{"formula": "orthorhombic B4P2AsSb", "sg": "Pmm2", "xc": "DFT-r2SCAN", "remark": "without LO-TO splitting", "highest optical phonon frequency at Γ [cm⁻¹]": 741}
{"formula": "orthorhombic Ca2SnO4", "sg": "Pbam", "case": "-1.5% (001) biaxial strain", "xc": "HISS", "remark": "without LO-TO splitting", "highest optical phonon frequency at Γ [cm⁻¹]": 681}
{"formula": "orthorhombic Ca3GeF2", "sg": "Cmcm", "case": "lattice fixed to that of Ca3SnF2", "xc": "PBE0", "remark": "without LO-TO splitting", "highest optical phonon frequency at Γ [cm⁻¹]": 394}
{"formula": "rhombohedral LuSc2Ga2N5", "sg": "R-3m", "xc": "DFT-r2SCAN", "remark": "without LO-TO splitting", "highest optical phonon frequency at Γ [cm⁻¹]": 665}
{"formula": "TiRu2Al3", "sg": "P4/mmm", "xc": "PET-OMat-S (machine-learned potential)", "remark": "without LO-TO splitting", "highest optical phonon frequency at Γ [cm⁻¹]": 356}
{"formula": "Sc2GeS", "sg": "R-3m", "xc": "DFT-PBEsol", "remark": "without LO-TO splitting", "highest optical phonon frequency at Γ [cm⁻¹]": 304}
{"formula": "trigonal Sn4Pb2SeTe5", "sg": "P3m1", "xc": "DFT-PBEsol", "remark": "without LO-TO splitting", "highest optical phonon frequency at Γ [cm⁻¹]": 138}
{"formula": "tetragonal Ir3In2Al", "sg": "P4/mmm", "case": "+3.6% (001) biaxial strain", "xc": "DFT-r2SCAN", "remark": "without LO-TO splitting", "highest optical phonon frequency at Γ [cm⁻¹]": 346}
{"formula": "FrCsPb2F6", "sg": "Fm-3m", "case": "-0.8% biaxial strain in the (111) plane", "xc": "DFT-HSE06", "remark": "without LO-TO splitting", "highest optical phonon frequency at Γ [cm⁻¹]": 417}
{"formula": "cubic TiMnRhGe", "sg": "F-43m", "xc": "DFT-PBEsol", "remark": "without LO-TO splitting", "highest optical phonon frequency at Γ [cm⁻¹]": 261}
{"formula": "rhombohedral BaNiCu2", "sg": "R3m", "xc": "DFT-PBEsol", "remark": "without LO-TO splitting", "highest optical phonon frequency at Γ [cm⁻¹]": 247}
{"formula": "zinc blende BP", "sg": "F-43m", "xc": "DFT-PBEsol", "remark": "without LO-TO splitting", "highest optical phonon frequency at Γ [cm⁻¹]": 810, "expt.": "highest zone-centre phonon = 794 cm⁻¹ (zinc blende, 300 K, Raman scattering)"}
{"formula": "rhombohedral Ba4N2HI", "sg": "R-3m", "xc": "PET-OMat-S (machine-learned potential)", "remark": "without LO-TO splitting", "highest optical phonon frequency at Γ [cm⁻¹]": 650}
{"formula": "hexagonal Ba2AgCuSb2", "sg": "P-6m2", "xc": "DFT-HSE06", "remark": "without LO-TO splitting", "highest optical phonon frequency at Γ [cm⁻¹]": 161}
{"formula": "cubic RhIr7", "sg": "Fm-3m", "xc": "BEEF-vdW", "remark": "without LO-TO splitting", "highest optical phonon frequency at Γ [cm⁻¹]": 210}
{"formula": "monoclinic Ga3GeCN3", "sg": "Pm", "xc": "DFT-r2SCAN", "remark": "without LO-TO splitting", "highest optical phonon frequency at Γ [cm⁻¹]": 753}